Zn₅HgSSe₅ (space group No. 146) by r2SCAN → direction-averaged hole mass mh (harmonic mean) 0.306 m0
Au2CuIn4 (space group R-3m) by PET-OMat-S (machine-learned potential) (remark: without LO-TO splitting) → highest-frequency Γ mode without LO–TO splitting 197 cm^-1
InB₃AsSb₃ (space group No. 38) by r2SCAN (remark: doubtful) → imaginary part of the refractive index at 589 nm 0.400
Ba₂RhPdSn₄ (space group No. 38) by r2SCAN → DOS near EF (about ±0.2 eV) 0.440 states/eV per atom
C₅₆H₆₂Ge₂ (space group No. 2) by SCAN+rVV10 → me* 2.08 m0
GeSb2Te4 (space group R-3m), +4.5% biaxial strain in the (0001) plane, other dimensions held by revTPSS → DOS near EF (about ±0.2 eV) 0.410 states/eV per atom
Nb2MoSe4Te2 (space group P3m1), -1.5% uniaxial strain along [1-100] by r²SCAN+rVV10 → cell volume per atom 23.9 A^3/atom
Ca₄Ni₄Al (space group No. 12) by r2SCAN → average Al-site bond length (4 nearest neighbors) 2.433 Å
Au₂Sn₃Pb (space group No. 115) by LDA (remark: doubtful: the k-mesh, or the interpolation on it, may be too coarse) → DOS near EF (about ±0.4 eV) 0.577 states/eV per atom
Au₂SiSe₃ (space group No. 36) by PBEsol (remark: doubtful) → ε(0) 9.4
hexagonal WC (space group P-6m2), +0.75% biaxial strain in the (11-20) plane by MS-PBEl → cell volume per atom 10.5 A^3/atom; vs expt.: unstrained WC (P-6m2): volume 10.38 Å³/atom (300 K, diffraction)
Nb₈Pb (space group No. 139) by GFN1-xTB (tight binding) → cell volume per atom 19.4 A^3/atom